Experimentally, Ag2SO3 (P21/c) has an optical gap of 3.31 eV (powder, UV-vis diffuse reflectance). silver sulfite (space group P2₁/c, no. 14) was studied in hybrid DFT (HSE06), where its theoretical maximum gap around the Fermi energy equals 3.758 eV and its theoretical energy gap between occupied and unoccupied states equals 3.758 eV. A neutral Sn antisite on the Pb site (Sn_{Pb}) (site 1 of 2) in Pb₃S₄Sn (space group Pmn2₁, no. 31) (simulation box of 32 atoms) was studied in GW (G0W0 from r2SCAN), where its theoretical maximum gap around the Fermi energy equals 1.028 eV and its theoretical energy gap between occupied and unoccupied states equals 1.028 eV. Within DFT (r2SCAN), ordered PbSe₀.₂₅Te₀.₇₅ (space group Pmmm, no. 47) is found to have a theoretical maximum gap around the Fermi energy of 0.666 eV and a theoretical energy gap between occupied and unoccupied states of 0.666 eV. Within DFT (r2SCAN), Pb8Hf4Ti4SeO23 (space group P1) is found to have a theoretical maximum gap around the Fermi energy of 2.721 eV and a theoretical energy gap between occupied and unoccupied states of 2.721 eV. In4Ga3P6As (space group Cm) was studied in OFR2, where its theoretical maximum gap around the Fermi energy equals 0.401 eV and its theoretical energy gap between occupied and unoccupied states equals 0.401 eV. A neutral Sb antisite on the As site (Sb_{As}) (site 5 of 5) in Al₅As₅InSb (space group Cm, no. 8) (simulation box of 36 atoms) was studied in revTPSS, where its theoretical maximum gap around the Fermi energy equals 1.034 eV and its theoretical energy gap between occupied and unoccupied states equals 1.034 eV. The neutral Bi vacancy (V_{Bi}) (site 1 of 3) in Bi₃S₆Sc (space group P2₁/m, no. 11) (simulation box of 40 atoms) was studied in hybrid DFT (HSE06), where its theoretical maximum gap around the Fermi energy equals 1.393 eV and its theoretical energy gap between occupied and unoccupied states equals 0.000 eV. Within DD-RSH-CAM, As₂BaSe₆Te₂ (space group P-1, no. 2) is found to have a theoretical maximum gap around the Fermi energy of 0.936 eV and a theoretical energy gap between occupied and unoccupied states of 0.936 eV. Experimentally, undoped Ta2O5 (phase not stated) has a band gap of 3.9 eV. Ta-site Sn (Sn_{Ta}) in tantalum pentoxide (space group Cmmm, no. 65) (25% Sn substitution) was studied in DD-r2SCANH, where its theoretical maximum gap around the Fermi energy equals 3.259 eV, its theoretical energy gap between occupied and unoccupied states equals 0.143 eV, its net spin magnetisation per cell equals 1 μ_B and its largest local magnetic moment (spin contribution) equals 0.226 μ_B. As measured, undoped CuO2Sc (3-layer polytype, R-3m) has an optical gap of 3.88 eV (powder, UV-vis absorption spectra). Within DFT (r2SCAN), Cu-site As (As_{Cu}) in 3R-CuO₂Sc (1 out of 7) is found to have a theoretical maximum gap around the Fermi energy of 1.250 eV and a theoretical energy gap between occupied and unoccupied states of 0.322 eV. B substituting for Zn in Rb2MgZnF6 (space group P4/mmm) (1 in 4) was studied in hybrid DFT (HSE06), where its theoretical maximum gap around the Fermi energy equals 6.674 eV and its theoretical energy gap between occupied and unoccupied states equals 0.000 eV. Within M05-2X, the neutral Te vacancy (V_{Te}) (site 2 of 3) in Cd₃HgMg₂Te₆ (space group P-4m2, no. 115) (simulation box of 24 atoms) is found to have a theoretical maximum gap around the Fermi energy of 3.425 eV and a theoretical energy gap between occupied and unoccupied states of 3.425 eV. As measured, undoped CdK6Te4 (P63mc) has a band gap of 2.51 eV (powder, optical). Within DFT (r2SCAN), the neutral K vacancy (V_{K}) (9-fold site) in CdK₆Te₄ (space group P6₃mc, no. 186) (simulation box of 44 atoms) (remark: doubtful: the moment doesn't fit the electron count, so bands are partly filled on this k-mesh) is found to have a theoretical maximum gap around the Fermi energy of 2.077 eV and a theoretical energy gap between occupied and unoccupied states of 0.000 eV. Within hybrid DFT (HSE06), Cd-site Bi (Bi_{Cd}) (site 2 of 2) in ordered Cd₀.₄Zn₀.₆Se (space group R3m, no. 160) (1 out of 6) (remark: doubtful: the run may have ended in a false, metastable or unconverged electronic or spin state) is found to have a theoretical maximum gap around the Fermi energy of 1.696 eV. P-site Se (Se_{P}) (next to 4 Ga) in ordered In₀.₁₂₅Ga₀.₈₇₅P (space group I-4m2, no. 119) (1 out of 16) was studied in DFT (LDA), where its theoretical maximum gap around the Fermi energy equals 0.856 eV and its theoretical energy gap between occupied and unoccupied states equals 0.000 eV. Within GAM, Lu-site Y (Y_{Lu}) in M'-type lutetium tantalate (1 out of 4) is found to have a theoretical maximum gap around the Fermi energy of 4.158 eV and a theoretical energy gap between occupied and unoccupied states of 4.158 eV. Neutral interstitial Se (Seᵢ) in AgHg₂InSe₄ (space group I-42m, no. 121) (simulation box of 32 atoms) was studied in HISS, where its theoretical maximum gap around the Fermi energy equals 0.953 eV and its theoretical energy gap between occupied and unoccupied states equals 0.953 eV. Within RS-DDH, Hg substituting for Cd in Cu2CdSiS2Se2 (space group C2) (1 in 4) is found to have a theoretical maximum gap around the Fermi energy of 1.520 eV and a theoretical energy gap between occupied and unoccupied states of 1.520 eV. Within r2SCAN+D3(BJ), Sn-site In (In_{Sn}) in Ba₃HfO₉Sn₂ (space group P-3m1, no. 164) (1 out of 6) is found to have a theoretical maximum gap around the Fermi energy of 3.517 eV and a theoretical energy gap between occupied and unoccupied states of 0.000 eV. Bi substituting for Si in cubic CaSiO3 perovskite (space group Pm-3m) (1 in 8) was studied in hybrid DFT (HSE06), where its theoretical maximum gap around the Fermi energy equals 3.548 eV, its theoretical energy gap between occupied and unoccupied states equals 0.756 eV, its net spin magnetisation per cell equals 1 μ_B and its largest local magnetic moment (spin contribution) equals 0.361 μ_B. Within HSE06+D3(BJ), Cu-site Ag (Ag_{Cu}) in Cu₂PtC₆N₈H₆ (space group P-3m1, no. 164) (1 out of 6) is found to have a theoretical maximum gap around the Fermi energy of 3.865 eV and a theoretical energy gap between occupied and unoccupied states of 3.865 eV. The neutral Ge vacancy (V_{Ge}) in GeLi₂S₄Sn (space group Cm, no. 8) (simulation box of 32 atoms) was studied in hybrid DFT (HSE06), where its theoretical maximum gap around the Fermi energy equals 1.386 eV and its theoretical energy gap between occupied and unoccupied states equals 1.386 eV. N-site As (As_{N}) (next to 2 Si and 2 Sn) in GeN₈Si₂Sn₃ (space group R3m, no. 160) (1 out of 16) was studied in r2SCANh (remark: doubtful), where its theoretical maximum gap around the Fermi energy equals 0.515 eV and its theoretical energy gap between occupied and unoccupied states equals 0.515 eV. When FeVO4 (P-1) is measured, the optical gap is 2.1 eV and the ordered moment is 4.51 μB (for Fe, the largest of three sites, along the ellipse's major axis, at 2 K, by neutron diffraction). Within hybrid DFT (HSE06), iron vanadate (space group I-4m2, no. 119) is found to have a theoretical maximum gap around the Fermi energy of 3.853 eV, a theoretical energy gap between occupied and unoccupied states of 3.853 eV and a largest local magnetic moment (spin contribution) of 3.936 μ_B.